DFT results

[SevenNet-0 (machine-learned potential)] SnO2 (P6_322, hexagonal): volume per atom = 25 Å3/atom [experiment: SnO2 (P42/mnm): volume 11.92 Å³/atom (diffraction)]
[HSE06@PBE] KHF2 (I4/mcm, tetragonal), +1.5% uniaxial deformation along [100]: calculated band gap = 9.8 eV
[rev-vdW-DF2] InCrBr3 (P21/c), -1.5% biaxial strain in the (001) plane, other dimensions held (remark: doubtful: the gap is so narrow that the bands may be inverted): electron effective mass m* = 1.09 m₀
[LDA] TiNbGe2Si2 (C2, monoclinic): near-Fermi-level density of states (DOS, window half-width ≈ 0.2 eV) = 0.282 states/eV per atom
[rigid-ion Morse (force field)] ordered Mg0.25Zn0.75O (Cm, monoclinic), +2.4% biaxial strain parallel to (100), zero out-of-plane strain (remark: without LO-TO splitting): highest-frequency Γ mode without LO–TO splitting = 608 cm⁻¹
[SevenNet-l3i5+D3(BJ) (machine-learned potential)] ordered In0.5Ga0.5Se (P6_3mc, hexagonal): volume per atom = 27 Å3/atom
[GGA-PBE] Ta2S5 (P2/m, monoclinic): formation energy = -0.6 eV per atom
[GGA-PBEsol] Al3Pt (Pm-3m): near-Fermi-level density of states (DOS, window half-width ≈ 0.2 eV) = 0.436 states/eV per atom, average electron speed at the Fermi level = 6.773 10⁵ m/s
[GGA-PBEsol] alpha-ZnSO4, +0.8% uniaxial deformation along [010]: longest S–X distance (X = first-shell neighbor) = 1.516 Å, mean strain normal to the load axis = -0.157 %
[GGA-PBEsol] ScInB2O6 (R-3), -1.2% uniaxial strain along [1-100]: E_strain = 1.171 meV atom⁻¹, uniaxial stress (+ tensile, − compressive) = -2.791 GPa
[SevenNet-l3i5 (machine-learned potential)] Pb2SrZr3O9 (P4/mmm, tetragonal) (remark: without LO-TO splitting): highest-frequency Γ mode without LO–TO splitting = 733 cm⁻¹
[PET-OMAD-S (machine-learned potential)] YAlO3 (Imma, orthorhombic), -2.25% uniaxial deformation along [100]: E_strain = 5.455 meV atom⁻¹, uniaxial stress (+ tensile, − compressive) = -7.817 GPa